At the DFT (r2SCAN) level, LaNi₂Zn₃ (space group Amm2) shows a net moment of 0.0 μB per atom.
At the r2SCAN+rVV10 level, Na₃Al₃Sb₄ (space group I-43d) shows a net moment of 0.0 μB per atom.
According to DFT (r2SCAN), Fe₂MoN₃ (space group P6₃/mmc) has a net moment of 0.0 μB per atom.
According to DFT (r2SCAN), Hf₂GeB₂ (space group P-6m2) has a net moment of 0.0 μB per atom.
At the DFT (r2SCAN) level, TiTaSi₄ (space group F222) shows a net moment of 0.0 μB per atom.
According to DFT (r2SCAN), ScZr₃C₃N (space group P4/mmm) has a net moment of 0.0 μB per atom.
According to r2SCAN+rVV10, AlV2Se4 (space group Fd-3m) has a net moment of 0.0 μB per atom.
At the DFT (r2SCAN) level, Ta₂Nb₄AuIn (space group Pmma) shows a net moment of 0.0 μB per atom.
At the DFT (r2SCAN) level, Ag₂TaNiSe₄ (space group P-42m) (remark: the magnetic order is undecided) shows a net moment of 0.1 μB per atom.
According to DFT (r2SCAN), NaBiO₃ (space group R3c) has a net moment of 0.0 μB per atom.
At the DFT (r2SCAN) level, Sc₃InZr₂N₆ (space group P-3m1) shows a net moment of 0.0 μB per atom.
At the r2SCAN+rVV10 level, In₂₃RuAs₇Te₂₄Se (space group Cm) (remark: the magnetic order is undecided) shows a net moment of 0.0 μB per atom.
According to r2SCAN+U, Nd₁₄O₂₀Se (space group P-3) (remark: 4f moments left out) has a net moment of 0.0 μB per atom.
At the r2SCAN+U+rVV10 level, CuRe2O8 (space group P-1) (remark: the magnetic order is undecided) shows a net moment of 0.1 μB per atom. Experimentally, CuRe2O8 (C2/m) has a saturation moment per atom of 0.09091 μB (powder, 2 K, VSM M-H curve to 9 T).
According to DFT (r2SCAN), Li60AuNb11O60 (space group P2/m) has a net moment of 0.0 μB per atom.
According to DFT (r2SCAN), NaThPd6 (space group P4/mmm) has a net moment of 0.0 μB per atom.
According to hybrid DFT (HSE06), Ta₃O₆N (space group Pa-3) has a net moment of 0.0 μB per atom.
At the r2SCAN+rVV10 level, Be4AlC2N (space group P3m1) shows a net moment of 0.0 μB per atom.
At the DFT (r2SCAN) level, Nb₃In₂C₂ (space group P-3m1) shows a net moment of 0.0 μB per atom.
According to DFT (r2SCAN), Y₂Hf₇N₁₀ (space group C2/m) has a net moment of 0.0 μB per atom.
According to DFT (r2SCAN), AgS₂O₇ (space group C2/c) (remark: the magnetic order is undecided) has a net moment of 0.1 μB per atom.
According to DFT (r2SCAN), ThMnB₂ (space group Pnma) has a net moment of 0.0 μB per atom.
At the r2SCANh level, Zn₁₆RuSi₁₅N₃₂ (space group P1) shows a net moment of 0.0 μB per atom.
At the r2SCAN+rVV10 level, CdGa2Se4 (space group C2221) shows a net moment of 0.0 μB per atom.
According to r2SCAN+rVV10, RbGaGe₄Se₁₀ (space group Pc) has a net moment of 0.0 μB per atom.
At the r2SCAN+rVV10 level, K2SeCl4 (space group I4/mmm) shows a net moment of 0.0 μB per atom.
At the hybrid DFT (HSE06) level, Y13HfGe7Se7 (space group R3) shows a net moment of 0.0 μB per atom.
At the hybrid DFT (HSE06) level, Cs₂Ga(NH₂)F₄ (space group P2₁) shows a net moment of 0.0 μB per atom.
According to DFT (r2SCAN), Ta₅PtZn₂ (space group P-4m2) has a net moment of 0.0 μB per atom.
At the DFT (r2SCAN) level, CuGe (space group P2₁3) shows a net moment of 0.0 μB per atom.
According to DFT (r2SCAN), FeNiSi (space group Pnma) has a net moment of 0.0 μB per atom.
According to DFT (PBEsol), CaLa₂Cu₂Zn₄ (space group Cmmm) has a net moment of 0.0 μB per atom.